compound, symmetry, functional, remark, result, observed
orthorhombic ruthenium silicide Ru2Si3, Pbcn, AM05, -, lattice constant a 10.988 Å; lattice constant b 8.928 Å; lattice constant c 5.504 Å, "a = 10.991, b = 8.905, c = 5.495 Å (diffraction, on the paper's own axes)"
monoclinic MoAg2I4O14, C2/c, r2SCAN, -, lattice constant a 12.571 Å; lattice constant b 5.702 Å; lattice constant c 17.516 Å; cell angle β 99.07 degrees, -
tetragonal InNd4SbS9, P43212, r2SCAN+D3, -, lattice constant a 10.131 Å; lattice constant c 27.911 Å, "a = 10.072, c = 27.829 Å (293 K, diffraction)"
orthorhombic gadolinium scandium sulfide GdScS3, Pnma, revPBE+D3, -, lattice constant a 7.009 Å; lattice constant b 9.343 Å; lattice constant c 6.258 Å, "a = 7.036, b = 9.457, c = 6.383 Å (diffraction, on the paper's own axes)"
cubic Na, Im-3m, optB88-vdW, -, lattice constant a 4.159 Å, a = 4.24 Å (90 K)
orthorhombic cesium tin iodide CsSnI3, Pnma, HSE06+D3, it relaxed far from the starting structure, lattice constant a 8.705 Å; lattice constant b 12.214 Å; lattice constant c 8.324 Å, "a = 10.35, b = 4.763, c = 17.684 Å (300 K, diffraction, on the paper's own axes)"
terbium iron garnet (Fe5Tb3O12), -, r2SCAN, -, lattice constant a 12.375 Å, a = 12.45 Å (garnet)
monoclinic aluminum chloride AlCl3, C2/m, r2SCAN, -, lattice constant a 5.964 Å; lattice constant b 10.325 Å; lattice constant c 6.371 Å; cell angle β 107.58 degrees, "a = 5.914, b = 10.234, c = 6.148 Å (diffraction structure refinement, on the paper's own axes)"
orthorhombic KClO4, -, HSE06+D3, -, lattice constant a 8.711 Å; lattice constant b 5.642 Å; lattice constant c 7.195 Å, "a = 8.82 Å (oP24, on the paper's own axes)"
tetragonal lanthanum gold antimonide LaAuSb2, P4/nmm, vdW-DF-cx, -, lattice constant a 4.441 Å; lattice constant c 10.329 Å, "a = 4.436, c = 10.432 Å (diffraction)"
Ti2GeC MAX phase, P63/mmc, revPBE+D3, -, lattice constant a 3.026 Å; lattice constant c 12.813 Å, "a = 3.07, c = 12.93 Å (MAX phase)"
gamma-CsPbI3, Pnma, r2SCAN0, -, lattice constant a 9.042 Å; lattice constant b 12.534 Å; lattice constant c 8.546 Å, "a = 10.45, b = 4.796, c = 17.76 Å (single crystal, 295 K, single-crystal X-ray diffraction, on the paper's own axes)"
rhombohedral SrNa2GeS4, R3c, LAK, -, lattice constant a 23.706 Å; lattice constant c 6.983 Å, "a = 23.543, c = 6.946 Å (296 K, diffraction)"
α-SnSe, Pnma, r2SCAN, -, lattice constant a 11.655 Å; lattice constant b 4.120 Å; lattice constant c 4.704 Å, "a = 11.48 Å (orthorhombic Pnma, Pnma setting, powder X-ray diffraction, on the paper's own axes)"
orthorhombic intermetallic CaBi2, Cmcm, BEEF-vdW, -, lattice constant a 4.845 Å; lattice constant b 17.473 Å; lattice constant c 4.627 Å, "a = 4.696, b = 17.081, c = 4.611 Å (orthorhombic ZrSi2 type, 300 K, powder XRD, on the paper's own axes)"
CrB-type YSi, Cmcm, LDA, -, lattice constant a 4.202 Å; lattice constant b 10.373 Å; lattice constant c 3.778 Å, "a = 4.26, b = 10.53, c = 3.83 Å (orthorhombic Cmcm, 300 K, powder XRD, on the paper's own axes)"
KAg2SbS3, P-1, SCAN, -, lattice constant a 6.791 Å; lattice constant b 9.351 Å; lattice constant c 10.954 Å; cell angle α 91.09 degrees; cell angle β 92.90 degrees; cell angle γ 90.21 degrees, -
orthorhombic Bi2I4O13, P212121, HSE06, -, lattice constant a 5.872 Å; lattice constant b 12.398 Å; lattice constant c 16.945 Å, "a = 5.683, b = 12.394, c = 16.849 Å (163 K, diffraction, on the paper's own axes)"
monoclinic NaB3O5, P21/c, r2SCAN+D4, -, lattice constant a 8.825 Å; lattice constant b 11.078 Å; lattice constant c 12.043 Å; cell angle β 90.05 degrees, -
hexagonal RbScSe2O6, P63mc, optB86b-vdW, -, lattice constant a 5.659 Å; lattice constant c 11.824 Å, "a = 5.593, c = 12.233 Å (298 K, diffraction)"
orthorhombic Li2Mo2O11Se2, Pmn21, HSE06, -, lattice constant a 8.300 Å; lattice constant b 16.789 Å; lattice constant c 19.400 Å, -
ZrSnS3, Pnma, BEEF-vdW, -, lattice constant a 9.569 Å; lattice constant b 3.770 Å; lattice constant c 14.355 Å, "a = 9.188, b = 3.717, c = 13.839 Å (diffraction, on the paper's own axes)"
Cu2Mg Laves phase, -, PBE0, -, lattice constant a 7.068 Å, a = 7.034 Å (C15)
KYbSiS4, P21, HSE06, -, lattice constant a 6.373 Å; lattice constant b 6.591 Å; lattice constant c 8.639 Å; cell angle β 107.08 degrees, "a = 6.316, b = 6.557, c = 8.571 Å (single crystal, 298 K, single-crystal X-ray diffraction, on the paper's own axes)"